DFT results

HSE predicts that MgZn₇S₂O₆ (P3m1, #156) has a calculated Eg of 2.79 eV.
HISS gives MnGaGe (P4/nmm) (-3.6% biaxial strain in the (100) plane, other dimensions held) a calculated Eg of 0.00 eV.
TASK gives KNa₂BiBr₆ (R3, #146) (+1.6% biaxial (0001) strain at constant perpendicular cell length) a calculated Eg of 4.89 eV.
HSE06+D3(BJ) gives 2H-tungsten disulphide (+2% [1-100] uniaxial strain) a calculated Eg of 1.48 eV. Experiment gives unstrained WS2 (P63/mmc) a band gap of 1.4 eV (bulk, indirect).
HSEsol+SOC predicts that K2LiTlCl6 (Fm-3m) has a calculated Eg of 2.82 eV.
DFT-LDA gives InAlP₂ (P-4m2, #115) (at 1 GPa) a calculated Eg of 1.29 eV. In experiments on Al0.5In0.5P (alloy, F-43m), the smallest direct gap is 2.69 eV (film, 5 K).
PBEsol+DMFT gives IrNi5 (Cmmm) (-1.5% biaxial strain in the (010) plane) a calculated Eg of 0.00 eV.
PBEsol+DMFT predicts that LaPdMnGe₂ (I-4m2, #119) (+2% biaxial (110) strain at constant perpendicular cell length) has a calculated Eg of 0.00 eV.
evGW0@r2SCAN gives Au₂H₂SeS (Cm, #8) a calculated Eg of 2.91 eV.
r2SCAN+SOC gives Hf₄RhCu (P4/mmm, #123) a calculated Eg of 0.00 eV.
GGA-PBEsol predicts that tetragonal potassium niobium oxide has a calculated Eg of 1.57 eV.
HSE gives V5Mo3 (Pmm2) (on the lattice of Ti5Mo3) a calculated Eg of 0.00 eV.